Calculated properties

Compound, Space group, Case, Functional, Remark, Result, expt.
SiTeS, Ima2, -, r²SCAN+D4, -, hole mass (harmonic mean over directions) 1.001 m_e, -
Hf3ScTi4P4, I4mm, -, r2SCAN, -, volume 16 Å³ per atom, -
BeHg3S4, I-42m, +1% biaxial strain in the (001) plane, WC, -, calculated band gap 0.4 eV, -
Ag2CuAsTe4, I-4, -, PBEsol, without LO-TO splitting, highest zone-center phonon frequency 191 cm⁻¹, -
V2IrC, R-3m, -, LDA, doubtful: it includes the strain energy of another functional's geometry, formation energy -0.6 eV per atom, -
CuAl3As2Te2, P-4m2, -, HSE06, -, formation energy -0.6 eV per atom, -
Ga2Se2Te, C2/m, -, PBEsol, -, density 5.936 g/cm³; mean distance to the nearest neighbour 2.549 Å; mean distance from Ga to its 6 nearest neighbours 2.690 Å, -
Ba2SeSI2, C2, -, PBEsol+D3, -, volume 35 Å³ per atom, -
metallic silver, -, +1.6% uniaxial strain along [111], r2SCAN, -, volume 17 Å³ per atom, unstrained Ag (Fm-3m): volume 17.06 Å³/atom (diffraction)
AlB2-type VB2, P6/mmm, -, PBEsol, -, volume 8 Å³ per atom, volume 7.82 Å³/atom (diffraction)
ScRuGa5, P4/mmm, -, PBEsol, -, elastic constant C33 166.7 GPa; elastic constant C44 61.82 GPa; Poisson's ratio (Hill average) 0.296; longitudinal speed of sound in a polycrystal 4.915 km/s; transverse speed of sound in a polycrystal 2.647 km/s; elastic Debye temperature 344.8 K, -
B3 magnesium telluride, -, -, OFR2, -, calculated band gap 2.8 eV, band gap 3.6 eV